First-principles data

C11H17ClO2 (P-1, triclinic); r2SCAN+rVV10; mean atomic volume: 8.3 Å^3/atom
Np3DyCs2O12 (R-3m, rhombohedral); DFT-r2SCAN; mean atomic volume: 18.9 Å^3/atom
Li2Ba2BiP (P-6m2); r2SCAN+rVV10; mean atomic volume: 29.1 Å^3/atom
AuGd2 (Pnma, orthorhombic); DFT-r2SCAN; mean atomic volume: 27.1 Å^3/atom
RbK3S2 (Pmc21); r2SCAN+rVV10; mean atomic volume: 30.8 Å^3/atom
Sn6As2Te3Se (C2/m, monoclinic); r2SCAN+rVV10; mean atomic volume: 27.7 Å^3/atom
Ba2AuO3 (Cmcm); DFT-r2SCAN; mean atomic volume: 18.5 Å^3/atom
PdSe (P63/mmc); DFT-r2SCAN; mean atomic volume: 18.4 Å^3/atom; vs measured: PdSe (P42/mbc): volume 19.50 Å³/atom (153 K, diffraction)